DFT results

Q: What does LDA give for Ag3SnP7 (space group P21/m) (remark: doubtful)?
A: The electron effective mass is 0.30 m₀.

Task: estimate the PBE result for GaN3ScY (space group C2/c) (remark: doubtful).
Answer: mean electronic dielectric constant ε∞ 10.63

Q: What does PBEsol give for Al3As4Ga (space group P-43m) (remark: doubtful)?
A: The static dielectric constant ε0 is 12.6.

Task: estimate the PET-OMAD-S (machine-learned potential) result for Se2Sn3Te (space group Immm) (remark: without LO-TO splitting).
Answer: highest-frequency Γ mode without LO–TO splitting 124 cm⁻¹

Experiment gives Li2SnTeO6 (Pnn2) a band gap of 4.0 eV.
Task: estimate the HSE06 result for Li2SnTeO6 (space group R3).
Answer: calculated VBM–CBM gap 3.62 eV

Q: What does PET-OMAD-S (machine-learned potential) give for CTlZr2 MAX phase (+1.5% biaxial strain in the (11-20) plane)?
A: The strain-induced change in total energy is 5.761 meV atom⁻¹ and the mean in-plane stress (negative in compression) is 3.361 GPa.

Q: What does PBE+D3(BJ) give for GaB5N3Sb3 (space group C2) (at 1.5 GPa)?
A: The calculated VBM–CBM gap is 0.34 eV.

Task: estimate the PBE result for MgN2Si (space group R3m) (+3% biaxial strain in the (0001) plane, other dimensions held).
Answer: wavenumber of the lowest-lying optical phonon at the Brillouin zone centre (negative if imaginary) 212.4 cm⁻¹

Task: estimate the PBEsol result for AlInSb2 (space group P-4m2) (-2.25% biaxial strain in the (001) plane, other dimensions held) (remark: without LO-TO splitting).
Answer: highest-frequency Γ mode without LO–TO splitting 326 cm⁻¹

Q: What does LAK give for BaPt5 (space group P6/mmm) (-1% biaxial strain in the (0001) plane)?
A: The average volume per atom is 20.2 Å³/atom.

In the lab, KCu4As2 (R-3m) shows a = 4.12, c = 25.956 Å (CaCu4P2 type).
Q: What does PBE give for KCu4As2 (space group R-3m)?
A: The lattice parameter along the a axis is 4.140 angstrom, the lattice constant c is 26.21 angstrom, the density is 5.674 g/cm³, the mean nearest-neighbour (NN) spacing is 2.601 angstrom, the minimum first-shell coordination distance d_min of Cu is 2.451 angstrom and the d_max from Cu to its first coordination shell is 3.089 angstrom.

Task: estimate the PBEsol result for CHfNV (space group R3m).
Answer: average volume per atom 10.2 Å³/atom

Q: What does PBE give for HfSi8Ti3 (space group Amm2)?
A: The E_f is -0.55 eV atom⁻¹.

Task: estimate the LDA result for BrFLi (space group I4/mmm).
Answer: average volume per atom 16.1 Å³/atom

Experimentally, Bi2O2Se (I4/mmm) has a Poisson's ratio of 0.36, a longitudinal speed of sound of 3541 m/s and a transverse speed of sound of 1637 m/s.
Task: estimate the PBEsol result for Bi2O2Se (space group I4/mmm).
Answer: stiffness matrix element C33 126.2 GPa, stiffness matrix element C44 19.48 GPa, Voigt-Reuss-Hill Poisson ratio ν_VRH 0.324, longitudinal sound speed in the polycrystalline material 3.731 km/s, polycrystalline shear wave velocity 1.905 km/s and elastic-constant Debye temperature TD 241.4 K

Q: What does PW91 give for CaHfH6 (space group R-3m)?
A: The calculated VBM–CBM gap is 0.00 eV.